Simulation summary

Crystal  Symmetry  System  Theory  Cell volume per atom [Å³/atom]  observed
α2-AlTi₃  -  -  PBEsol  16.1  volume = 16.72 Å³/atom (300 K, diffraction)
BeMgS₄Zn₂  P3m1  -  SevenNet-0 (machine-learned potential)  19.5  -
TiVMo2N2  Imm2  -  vdW-DF3-opt2  11.4  -
Al2PAs  P-4m2  +2.4% uniaxial strain along [001]  GFN1-xTB (tight binding)  21.6  -
GaAlO3  R3m  -  rev-vdW-DF2  10.3  -
MgSc₂Se₄  I4̄2m  -  r2SCAN+D3(BJ)-ATM  28.8  -
CdLaZnIn2  I-4m2  -  PBEsol+D3(BJ)  22.9  -
CdLiNaSnTe₄  I4̄  -  SOGGA11  38.1  -
MnTe  Cmc2₁  -2.4% biaxial strain in the (100) plane  PBEsol  28.4  unstrained MnTe (P63/mmc): volume = 24.89 Å³/atom (diffraction)
IrLiPbZr  F4̄3m  -  MS2  17.2  -
CaCdO₂  P4/mmm  -  MACE-MPA-0 (machine-learned potential)  13.8  -
BiO₄Rb₂Sb  C2  +1.5% uniaxial strain along [100]  CHGNet 0.3.0+D3(BJ) (machine-learned potential)  20.6  -
S₂SnSr  P4/mmm  -  optB88-vdW  26.2  -
CoPbSn  Ima2  -  SCAN+rVV10  18.9  -
Al₃In₂IrSc₃  P6̄2m  -  PET-OMAD-S (machine-learned potential)  19.1  -
GeRb₂Se₄Zn  I4̄2m  -  BEEF-vdW  30.5  -
Ge₂HgPdY  F222  -  HSE06  19.7  -
PbGaAlS4  P4/nbm  -  r2SCAN  23.5  -
ordered Hf₀.₅Zr₀.₅SSe  Cm  +1% uniaxial strain along [010]  r2SCAN+D3(BJ)  24.1  -
RbIrS2  R-3m  -  PET-MAD-S 1.6 (machine-learned potential)  21.1  -
Hf₂S₆Zr  Cm  +1% uniaxial strain along [100]  PET-OMAD-S (machine-learned potential)  21.8  -
SrSeO4  I41/a  -0.75% biaxial strain in the (001) plane  r2SCAN  13.8  unstrained SrSeO4 (P21/c): volume = 14.52 Å³/atom (diffraction)
AlHfZn  I4mm  -  r2SCAN  16.9  -
4H-Ge  P6₃/mmc  -  PBEsol  22.8  Ge (Fd-3m): volume = 22.63 Å³/atom (diffraction)
AgIrS2  R3m  -  PET-OMat-S (machine-learned potential)  18.0  -
Ru₃V₂Zn  P4/mmm  -  PBEsol  13.2  -
AlNbRu₂  Fm3̄m  +1.6% uniaxial strain along [001]  HSE06  14.5  unstrained AlNbRu2 (Fm-3m): volume = 14.43 Å³/atom (diffraction)
CrNTi₂  P3̄m1  -  PBEsol  12.0  -
MgIn2Se4  P-42m  -  r2SCAN  28.7  -
Ni₃Sn  I4/mmm  -  PET-MAD-S 1.6 (machine-learned potential)  12.5  Ni3Sn (Fm-3m): volume = 13.37 Å³/atom (diffraction)
ordered GaSe₀.₅S₀.₅  Pmn2₁  -  PET-MAD-S 1.6 (machine-learned potential)  24.8  -
Ni₅Ti  Cmmm  -  HISS  10.9  -